HSE06 predicts that IrMn (space group #123) ([110]–[001] shear strain: +1.2%) has a density of states within about 0.4 eV of the Fermi level of 0.676 states/eV per atom and a spin polarisation near the Fermi level of -23.31 %.

PBEsol gives ZrNiGe₄ (space group #123) (+1% isotropic strain within the (001) plane) a volume of 17.6 Å³ per atom.

PBEsol predicts that Ca₂Pd₄As₃Sb (space group #115) has a lowest optical phonon at the zone centre (negative if imaginary) of 50.09 cm⁻¹.

HISS predicts that C₁₆H₂₂N₂O₄S (space group #1) has a calculated band gap of 2.91 eV.

rVV10 predicts that CF₂OS (space group #14) (under biaxial strain of -2.25% in the (010) plane, other dimensions fixed) has a calculated band gap of 2.88 eV.

SevenNet-0 (machine-learned potential) gives lithium aluminum diselenide (LiAlSe₂) (space group #122) a volume of 24.0 Å³ per atom.

PBEsol predicts that D0a NbPt₃ (+0.5% isotropic strain within the (001) plane) has a volume of 15.4 Å³ per atom. Experiment gives unstrained NbPt3 (P21/m) a volume of 15.35 Å³/atom (diffraction).

mBEEF predicts that YCo (space group Cmcm) has a density of states within about 0.2 eV of the Fermi level of 0.936 states/eV per atom and a mean Fermi velocity of 1.915 10⁵ m/s.